compound; space group; case; functional; remark; result; measured
NbWMo3; Cmcm; -; GAM; -; "transverse elastic wave velocity in the polycrystal 3.592 km/s; ΘD (elastic) 469.6 K"; -
Tl3H2F; Immm; at 1.5 GPa; MN15-L; -; mean density of states in a window of roughly ±0.2 eV centred on EF 0.312 states/eV per atom; -
CuHg₂GaS₄; I4̄2m, #121; -; r2SCAN; -; softest optical mode frequency at q = 0 (negative if unstable) 38.89 1/cm; -
CuCNS; P6₃mc, #186; -; MGGAC; -; calculated energy gap 2.4 eV; band gap = 3.6 eV
ZrSnTe₄; I4̄, #82; -; LDA; doubtful: it includes the strain energy of another functional's geometry; E_form -0.2 eV/atom; -
In₂Al₂AsSb₃; P3m1, #156; -; PET-MAD-S 1.6+D3(BJ) (machine-learned potential); -; "c44 18.99 GPa; ν (Hill average) 0.298; empirical Vickers hardness estimate 3.633 GPa; isotropic aggregate VP 4.087 km/s; transverse elastic wave velocity in the polycrystal 2.192 km/s; ΘD (elastic) 234.5 K"; -
RaCaSe₂; R3̄m, #166; -; r2SCAN+SOC; -; average electron effective mass 0.42 m0; -
Rb2CsIrCl6; I4/m; -; r2SCAN; doubtful; average electron effective mass 1.05 m0; -
Zr₄TiIn; P4/mmm, #123; -; MACE-MPA-0 (machine-learned potential); -; "GH 31.27 GPa; Hill Young's modulus EH 84.96 GPa; c11 146.5 GPa; c12 59.38 GPa; c13 93.78 GPa; c33 114.8 GPa"; -
Zr₈Co₂FeNi; P422, #89; -; PBEsol; -; softest optical mode frequency at q = 0 (negative if unstable) 69.28 1/cm; -
Ti4SiCN2; Pmm2; -; rMS-RPBEl; -; E_form -0.7 eV/atom; -
Ba₃SrMg₂P₄; Cm, #8; -; PBEsol; doubtful; "mean high-frequency relative permittivity 8.738; directionally averaged long-wavelength refractive index 2.956"; -